Calculated properties

HISS run on TiGeO4 (I-4m2), -1.2% biaxial strain in the (110) plane finished: computed energy gap = 4.9 eV
PBEsol run on body-centered tetragonal ZnO finished: computed energy gap = 0.7 eV [expt.: ZnO (wurtzite, P63mc): band gap 3.37 eV (bulk)]
HISS run on fluorite-type NiSi2, +2.25% biaxial strain parallel to (110) finished: computed energy gap = 0.0 eV
HSE06 run on Cu3Sn (P63/mmc), +2% biaxial strain in the (0001) plane, other dimensions held finished: computed energy gap = 0.0 eV [expt.: unstrained Cu3Sn (Cmcm): band gap 0 eV (metallic, no gap)]
HSE06 run on Y5Ag (P4/mmm) finished: computed energy gap = 0.0 eV
r²SCAN run on γ-Si3N4 (Fd-3m), +1.6% uniaxial strain along [001] finished: computed energy gap = 3.9 eV [expt.: unstrained Si3N4 (c (cubic), Fd-3m): band gap 4.8 eV]
r2SCANh run on monoclinic InSbSeTe2 (C2/m) (remark: doubtful) finished: computed energy gap = 0.3 eV
HISS+SOC run on hexagonal Zr-Cu compound ZrCu5 (P6/mmm) finished: computed energy gap = 0.0 eV
HSE06+D3 run on monoclinic CH4 (C2/c), under 8 GPa pressure finished: computed energy gap = 9.9 eV
LC-ωPBE run on TaNO (I41md), -3% biaxial strain in the (001) plane finished: computed energy gap = 8.1 eV [expt.: unstrained TaNO (P21/c): band gap 2.5 eV]
LDA run on stannite-type Cu2CdSnTe4, +1.5% axial strain in the [100] direction finished: computed energy gap = 0.0 eV
LDA run on rhombohedral In5N4P (R3m) finished: computed energy gap = 0.0 eV
r²SCAN run on BaBi2S3O3 (Cm) finished: computed energy gap = 0.6 eV
r2SCAN+SOC run on tetragonal Hf-Ti-Cu compound HfTiCu (I4mm) finished: computed energy gap = 0.0 eV
PBEsol run on orthorhombic Nb-Ga compound Nb8Ga (Fmmm) finished: computed energy gap = 0.0 eV
N12 run on Ga4SiO8 (C2/m) finished: computed energy gap = 3.0 eV
r2SCAN+SOC run on tetragonal Y-Au-In-Al compound YAuInAl4 (P4/mmm) finished: computed energy gap = 0.0 eV
HSE06 run on rhombohedral HgGa4Sb4Te (R3m), +2% axial strain in the [11-20] direction finished: computed energy gap = 0.4 eV
HSE06+D3(BJ) run on CdI2-type SiS2 (P-3m1), -0.5% uniaxial strain along [11-20] finished: computed energy gap = 2.2 eV
TASK run on anti-ReO3 Cu3N, +1.5% biaxial strain parallel to (001) finished: computed energy gap = 0.4 eV [expt.: unstrained Cu3N (anti-ReO3, Pm-3m): optical gap 1.92 eV (UV-vis absorption)]
DD-RSH-CAM run on monoclinic KHCl2 (C2/c) finished: computed energy gap = 9.3 eV
HSE06+D3(BJ) run on monoclinic In4SeS3 (Cm), ε_biax = +1% in the (100) plane, all other strains zero finished: computed energy gap = 1.3 eV
HISS run on TiIr2 (Cmmm) finished: computed energy gap = 0.0 eV
r2SCAN50 run on rhombohedral Cd8S6SeTe (R3m) finished: computed energy gap = 2.8 eV